DFT results

B3PW91 gives ScAlCO (R$\bar{3}$m) a calculated smallest direct gap of 2.726 eV.
MS2 predicts that Ag$_{3}$TaSe$_{2}$Te$_{2}$ (Cmm2) has a calculated smallest direct gap of 1.837 eV.
r²SCAN gives SrPb$_{2}$Te$_{3}$ (P$\bar{3}$m1) a calculated smallest direct gap of 1.572 eV.
DD-r2SCANH gives Cs$_{3}$TaS$_{2}$Se$_{2}$ (Fmm2) ((001) biaxial strain, ε = -1%) a calculated smallest direct gap of 4.577 eV.
As measured, PbS0.5Se0.5 (alloy, Fm-3m) has a band gap of 0.33 eV (300 K). r²SCAN predicts that ordered PbS$_{0.5}$Se$_{0.5}$ (C2/m) has a calculated smallest direct gap of 0.688 eV.
evGW@r2SCAN predicts that SrGaPO (P3m1) (cell parameters taken from BaGaPO) has a calculated smallest direct gap of 2.875 eV.
PBEsol predicts that rhombohedral perovskite potassium metaniobate (+2% biaxial strain in (0001), no Poisson relaxation) has a calculated smallest direct gap of 3.323 eV.
PBEsol predicts that Ba$_{3}$Hf$_{2}$SnO$_{9}$ (P$\bar{3}$m1) has a calculated smallest direct gap of 4.564 eV.
HSE06 predicts that AgZnAsO4 (I-4) has a calculated smallest direct gap of 3.407 eV.
LAK gives Al$_{6}$P$_{5}$As (Pmm2) a calculated smallest direct gap of 2.178 eV.
HSE06 predicts that PbClI (P3m1) has a calculated smallest direct gap of 3.455 eV.
PBEsol+D3(BJ) predicts that SrBaZnN$_{2}$ (I4mm) has a calculated smallest direct gap of 0.665 eV.
DSH gives KAgSnCl$_{6}$ (P312) a calculated smallest direct gap of 5.820 eV.
PBEsol predicts that BaAuSi$_{2}$P$_{3}$ (P2$_{1}$/m) has a calculated smallest direct gap of 1.350 eV.
EV93 gives P2Te2SeS (P-1) a calculated smallest direct gap of 0.818 eV.
r2SCANh gives RbK2Br3 (P-3m1) (fixed RbK2I3 cell) a calculated smallest direct gap of 5.067 eV.
DD-RSH-CAM predicts that AuAlI$_{4}$ (I$\bar{4}$) has a calculated smallest direct gap of 4.457 eV.
evGW@r2SCAN gives Ga$_{2}$AlAs$_{3}$ (C222) a calculated smallest direct gap of 1.859 eV.
When La4Ti3O12 (R-3) is measured, the optical gap is 3.9 eV (at an unstated temperature, from a diffuse-reflectance Tauc plot, on a powder). r2SCAN+rVV10 predicts that La$_{4}$Ti$_{3}$O$_{12}$ (R$\bar{3}$) (+2.25% biaxial strain in (0001), no Poisson relaxation) has a calculated smallest direct gap of 3.311 eV.
LAK predicts that GaPbO3 (P-31m) has a calculated smallest direct gap of 0.367 eV.
HSE06 predicts that Ba$_{2}$Nb$_{2}$O$_{7}$ (C2/m) has a calculated smallest direct gap of 5.865 eV.
GLLB-SC gives Ba$_{4}$SbICl$_{4}$ (Cm) (under uniaxial strain of +1.5% in the [010] direction) a calculated smallest direct gap of 3.591 eV.
HSE06 gives GaAl4N5 (R3m) a calculated smallest direct gap of 4.529 eV.
DD-r2SCANH predicts that K2Te (P4/nmm) has a calculated smallest direct gap of 3.534 eV.